First-principles data

formula & space group & case & method & remark & formation energy [eV per atom] & observed \\
\hline
monoclinic InBi$_2$SbTe$_6$ & Cm & - & r2SCAN+D3(BJ) & - & -0.3 & - \\
monoclinic GST225 & Cm & - & GGA-PBEsol & - & -0.1 & Ge2Sb2Te5 (layered tetradymite-like, P-3m1): formation enthalpy = -96.16 kJ/mol (298 K, silver-saturated, extrapolated from 455-505 K, EMF of galvanic cells) \\
orthorhombic AgCuAs₂S₂ & Pmn2₁ & - & PET-OMat-S (machine-learned potential) & - & -0.1 & - \\
monoclinic GaAl$_5$N$_6$ & C2/m & - & GGA-PBEsol & - & -1.2 & - \\
monoclinic Sc$_2$YN$_3$ & C2/m & - & DFT-LDA & - & -2.3 & - \\
monoclinic Li$_4$C$_2$SO$_5$ & C2 & - & GGA-PBEsol & - & -1.7 & - \\
hexagonal MoPI & P6$_3$mc & - & DFT-LDA & doubtful: it includes the strain energy of another functional's geometry & -0.2 & - \\
monoclinic Bi$_2$Sb$_2$Se$_3$Te$_3$ & Cm & - & GGA-PBE & - & -0.2 & - \\
triclinic ZrHfBr$_2$Cl$_6$ & P1 & - & PET-OMAD-S+D3(BJ) (machine-learned potential) & - & -1.8 & - \\
cubic SnRuBa$_2$O$_6$ & Fm-3m & - & r²SCAN & doubtful: it includes the strain energy of another functional's geometry & -2.2 & - \\
monoclinic In$_2$Ba$_3$Sb$_4$ & C2/m & - & RPBE & - & -0.8 & - \\
rock-salt lithium fluoride & - & - & r²SCAN & - & -3.2 & formation enthalpy = -610 kJ/mol, or -3.16 eV/atom (298 K) \\
Ta2W2Mo & I4mm & - & GGA-PBEsol & doubtful: it includes the strain energy of another functional's geometry & -0.1 & - \\
tetragonal BiGaBa$_6$O$_2$ & P4/mmm & - & PBE+D3(BJ) & doubtful: it includes the strain energy of another functional's geometry & -1.4 & - \\
monoclinic SnGeSi$_2$O$_8$ & Pm & - & SevenNet-0 (machine-learned potential) & - & -2.1 & - \\
orthorhombic CdYCsSe$_3$ & Cmcm & - & PET-OMat-S+D3(BJ) (machine-learned potential) & - & -1.4 & - \\
hexagonal Pd$_6$GeSi$_2$ & P-62m & - & optB88-vdW & doubtful: it includes the strain energy of another functional's geometry & -0.5 & - \\
CdCoTe2 & R3m & - & MACE-MPA-0 (machine-learned potential) & not the ground state & -0.1 & - \\
monoclinic Sn$_2$S$_3$Se & P2$_1$/m & - & rev-vdW-DF2 & - & -0.5 & - \\
rhombohedral Zr$_6$C$_2$PN & R3 & - & GGA-PBEsol & doubtful: it includes the strain energy of another functional's geometry & -1.0 & - \\
rhombohedral Sn$_2$AuIrZr$_2$ & R3m & - & GGA-PBEsol & - & -0.8 & - \\
Hf2Zr2C3N & R-3m & - & PET-MAD-S 1.6 (machine-learned potential) & - & -1.4 & - \\
Sn$_2$GeTe$_4$Se$_2$ & - & freestanding sheet & GGA-PBEsol & - & -0.1 & - \\
rhombohedral Nb$_4$LiNa$_3$O$_{12}$ & R3 & - & SevenNet-l3i5 (machine-learned potential) & - & -2.4 & - \\
ThCr2Si2-type Rh$_2$BaAs$_2$ & I4/mmm & - & GGA-PBEsol & - & -0.8 & - \\
α-trisilicon tetranitride & - & - & PBE+D3(BJ) & doubtful: it includes the strain energy of another functional's geometry & -1.2 & formation enthalpy = -828.7 kJ/mol (powder, 298.15 K, fluorine combustion calorimetry) \\
trigonal Hg$_2$CdS$_3$ & P3m1 & - & TPSS & doubtful: it includes the strain energy of another functional's geometry & -0.3 & - \\
MgCdZnS3 & Cmc21 & - & SevenNet-l3i5 (machine-learned potential) & - & -0.9 & - \\
wurtzite CdTe & P63mc & - & revPBE+D3(BJ) & doubtful: it includes the strain energy of another functional's geometry & -0.4 & CdTe (F-43m): formation enthalpy = -101 kJ/mol, or -0.5234 eV/atom (metal solution calorimetry) \\
trigonal Ge$_3$Si & P3m1 & - & GGA-PBE & - & 0.0 & - \\
tetragonal Al$_2$GaAs$_3$ & I-4m2 & - & PET-OMat-S (machine-learned potential) & - & -0.4 & - \\
monoclinic PbSn$_4$GeTe$_6$ & C2/m & - & r²SCAN & - & -0.2 & - \\